Computed values

Compound & Symmetry & System & Theory & Remark & Result & lab value \\
\hline
MgIr$_{6}$Ga$_{6}$ & No. 191 & at 4 GPa & PBE & - & DOS within ~0.4 eV of E$_{F}$ 0.611 states/eV per atom & - \\
NbRu$_{3}$O$_{8}$ & No. 148 & uniaxially strained by -3.6% along [1-100] & PBE & - & DOS within ~0.4 eV of E$_{F}$ 0.662 states/eV per atom; ΔE vs. the undeformed cell 13.12 meV atom⁻¹; σ (uniaxial, tension positive) -11.32 GPa & - \\
MgCdC$_{12}$ & No. 191 & - & PBEsol & doubtful & DOS within ~0.4 eV of E$_{F}$ 0.142 states/eV per atom & - \\
HfTi$_{3}$Si$_{4}$ & No. 31 & Pmn21 site ordering, fraction of unlike pairs = 20% & LAK & - & DOS within ~0.4 eV of E$_{F}$ 0.331 states/eV per atom & - \\
α-RhBi$_{2}$ & - & ε$_{biax}$ = +3% in the (001) plane, all other strains zero & r²SCAN & - & DOS within ~0.4 eV of E$_{F}$ 0.368 states/eV per atom; ΔE vs. the undeformed cell 29.36 meV atom⁻¹; mean in-plane normal stress in the tension-positive convention 5.906 GPa & - \\
B2 MnZn & Pm-3m & - & PBEsol & doubtful: the average over energy may be far from the value at the Fermi level itself, and can even change the other way & DOS within ~0.4 eV of E$_{F}$ 0.628 states/eV per atom & - \\
FeSn$_{2}$ & No. 69 & uniaxially strained by +2% along [001] & PBEsol & - & DOS within ~0.4 eV of E$_{F}$ 0.535 states/eV per atom; highest spin magnetic moment among all atomic sites 1.712 Bohr magnetons; ΔE vs. the undeformed cell 4.079 meV atom⁻¹; σ (uniaxial, tension positive) 3.537 GPa & unstrained FeSn2 (I4/mcm): ordered moment 1.7 μB (for Fe, at 5 K) \\
CdCo2O3 & Cm & - & PBE & doubtful & DOS within ~0.4 eV of E$_{F}$ 0.486 states/eV per atom & - \\
HfTaC$_{2}$ & No. 10 & P2/m site ordering & rev-vdW-DF2 & - & DOS within ~0.4 eV of E$_{F}$ 0.257 states/eV per atom & - \\
ReTe$_{2}$ & No. 205 & - & r²SCAN & doubtful & DOS within ~0.4 eV of E$_{F}$ 0.957 states/eV per atom & - \\
MnFe2Co4Ni5 & Pmmm & +3.6% uniaxial strain along [001] & PBEsol & - & DOS within ~0.4 eV of E$_{F}$ 1.052 states/eV per atom; near-E$_{F}$ spin polarization -22.39 %; highest spin magnetic moment among all atomic sites 2.708 Bohr magnetons; σ (uniaxial, tension positive) 5.901 GPa & - \\
HfNbTi$_{2}$O$_{8}$ & No. 47 & at 4 GPa & r²SCAN & - & DOS within ~0.4 eV of E$_{F}$ 0.372 states/eV per atom & - \\
Pb3C2Ge & Cmc21 & at 8 GPa & PBEsol & - & DOS within ~0.4 eV of E$_{F}$ 0.322 states/eV per atom & - \\
Te & No. 221 & - & PBE+D3 & - & DOS within ~0.4 eV of E$_{F}$ 0.565 states/eV per atom & - \\
Hf$_{2}$TaSiO$_{8}$ & No. 115 & at 1.5 GPa & PBE & - & DOS within ~0.4 eV of E$_{F}$ 0.211 states/eV per atom & - \\
Ti$_{8}$Si$_{5}$Ge$_{3}$ & No. 6 & (001) plane strained biaxially by +1% & PBEsol & - & DOS within ~0.4 eV of E$_{F}$ 0.605 states/eV per atom; ΔE vs. the undeformed cell 1.737 meV atom⁻¹; mean in-plane normal stress in the tension-positive convention 1.670 GPa & - \\
Y$_{2}$Ni$_{12}$As$_{7}$ & No. 174 & - & PBEsol & - & DOS within ~0.4 eV of E$_{F}$ 0.598 states/eV per atom & - \\
TiAlNb$_{5}$Ru$_{7}$ & No. 38 & +3% axial strain along [010] at fixed cross-section & PBE & doubtful: the average over energy may be far from the value at the Fermi level itself, and can even change the other way & DOS within ~0.4 eV of E$_{F}$ 0.777 states/eV per atom & - \\
Si$_{5}$C$_{7}$ & No. 38 & at 2 GPa & rev-vdW-DF2 & doubtful & DOS within ~0.4 eV of E$_{F}$ 0.181 states/eV per atom & - \\
LiYZn$_{6}$P$_{5}$ & No. 107 & at 1.5 GPa & LDA & - & DOS within ~0.4 eV of E$_{F}$ 0.243 states/eV per atom & - \\
MnFe2PdNi8 & P4mm & +1.5% uniaxial strain along [001] & PBEsol & - & DOS within ~0.4 eV of E$_{F}$ 0.849 states/eV per atom; near-E$_{F}$ spin polarization -43.23 %; highest spin magnetic moment among all atomic sites 3.263 Bohr magnetons & - \\
ZrTaNbN3 & C2/c & +1% uniaxial strain along [001], other dimensions held & LDA & - & DOS within ~0.4 eV of E$_{F}$ 0.339 states/eV per atom; ΔE vs. the undeformed cell 1.948 meV atom⁻¹; σ (uniaxial, tension positive) 5.304 GPa & - \\
Ta$_{3}$NbS$_{10}$ & No. 99 & at 4 GPa & PBE & - & DOS within ~0.4 eV of E$_{F}$ 0.401 states/eV per atom & - \\
Ti4Nb3Al9 & P4/mmm & -1% biaxial strain in the (001) plane & PBEsol & - & DOS within ~0.4 eV of E$_{F}$ 0.629 states/eV per atom; mean in-plane normal stress in the tension-positive convention -2.332 GPa & - \\